Simulation summary

[BEEF-vdW] tetragonal RbCl2F (P4/mmm, No. 123), uniaxial [100] strain of -0.5%: mean atomic volume = 29.2 Å3/atom
[MACE-MPA-0 (machine-learned potential)] rhombohedral TlCdAs3O6 (R3, No. 146): mean atomic volume = 20.8 Å3/atom
[CHGNet 0.3.0 (machine-learned potential)] trigonal ordered Zn0.25Cd0.75S0.75Se0.25 (P3m1, No. 156), at p = 1 GPa: mean atomic volume = 25.0 Å3/atom
[SevenNet-0+D3(BJ) (machine-learned potential)] trigonal Zn2SeCl2 (P-3m1, No. 164): mean atomic volume = 20.3 Å3/atom
[r2SCAN+rVV10] Ti4Ni4In2BiSb (I-4): mean atomic volume = 17.3 Å3/atom
[r²SCAN] tetragonal Al3Pt2 (I4/mmm, No. 139): mean atomic volume = 14.7 Å3/atom
[MS-B86bl] tetragonal AlCuTa2 (I4/mmm, No. 139): mean atomic volume = 15.6 Å3/atom
[GGA-PBEsol] tetragonal SnSi2 (I-4m2, No. 119): mean atomic volume = 24.4 Å3/atom
[GGA-PBEsol] tetragonal TaSbO5 (P4/n, No. 85): mean atomic volume = 13.4 Å3/atom
[rVV10] trigonal ordered ZrSSe0.5Te0.5 (P3m1, No. 156), +1.5% equibiaxial strain in (0001): mean atomic volume = 26.2 Å3/atom
[HSE] L12 Pd3V (remark: doubtful): mean atomic volume = 15.0 Å3/atom; vs measured: Pd3V (I4/mmm): volume 14.34 Å³/atom (diffraction)
[r²SCAN] Zr2NbCo2 (Immm), +3.6% biaxial strain in the (001) plane: mean atomic volume = 17.5 Å3/atom
[vdW-DF-cx] 2H-tungsten disulfide, uniaxial [11-20] strain of +2.25%: mean atomic volume = 17.9 Å3/atom; vs measured: unstrained WS2 (P63/mmc): volume 17.68 Å³/atom (diffraction)
[HISS+SOC] orthorhombic SnZn2CuCa (Fmm2, No. 42): mean atomic volume = 20.4 Å3/atom
[PET-OMat-S+D3(BJ) (machine-learned potential)] BeCu2Br4 (I-42m): mean atomic volume = 22.8 Å3/atom
[GGA-PBEsol] tetragonal CoFe2Ge (P4/mmm, No. 123), -1% equibiaxial strain in (100): mean atomic volume = 11.3 Å3/atom
[GGA-PBEsol] Cd3HgO4 (Pm-3m): mean atomic volume = 13.2 Å3/atom
[rev-vdW-DF2] rhombohedral SnAu5 (R32, No. 155), at p = 15 GPa: mean atomic volume = 16.9 Å3/atom; vs measured: SnAu5 (R32) at ambient pressure: volume 17.88 Å³/atom (diffraction)
[HSE] CaLaPtCu (Amm2): mean atomic volume = 24.8 Å3/atom
[LDA] Ag2CaSnS4 (I-42m): mean atomic volume = 24.1 Å3/atom
[r2SCAN+D3(BJ)] orthorhombic H2HgNCl (Pmma, No. 51), uniaxial [010] strain of -0.5%: mean atomic volume = 15.0 Å3/atom
[GGA-PBEsol] tetragonal PtTiY (P4/nmm, No. 129): mean atomic volume = 21.0 Å3/atom
[r²SCAN] cubic ZnMg6Si (Pm-3, No. 200): mean atomic volume = 19.7 Å3/atom
[PET-OMAD-S (machine-learned potential)] tetragonal HfK2Cl4Br2 (I4/m, No. 87): mean atomic volume = 29.2 Å3/atom
[r²SCAN] rhombohedral ZnHg2BeTe4 (R3m, No. 160): mean atomic volume = 30.4 Å3/atom
[TM] HfCuZn2 (F-43m): mean atomic volume = 14.6 Å3/atom
[GGA-PBEsol] orthorhombic niobium digermanide (NbGe2) (Fddd, No. 70): mean atomic volume = 16.0 Å3/atom
[optB88-vdW] orthorhombic platinum silicide (PtSi) (Cmcm, No. 63): mean atomic volume = 16.4 Å3/atom; vs measured: PtSi (Pnma): volume 14.79 Å³/atom (diffraction)
[GGA-PBEsol] tetragonal ordered Sc0.875Al0.125N (I4/mmm, No. 139): mean atomic volume = 10.8 Å3/atom
[PET-OMAD-S (machine-learned potential)] tetragonal ordered ZnS0.75Se0.25 (P-4m2, No. 115): mean atomic volume = 20.0 Å3/atom
[EAM (force field)] Heusler AlCu2Ti, -1% equibiaxial strain in (110): mean atomic volume = 14.3 Å3/atom; vs measured: unstrained AlCu2Ti (Fm-3m): volume 13.66 Å³/atom (diffraction)
[PET-MAD-S 1.6+D3(BJ) (machine-learned potential)] LiLuS2 (I41/amd): mean atomic volume = 19.0 Å3/atom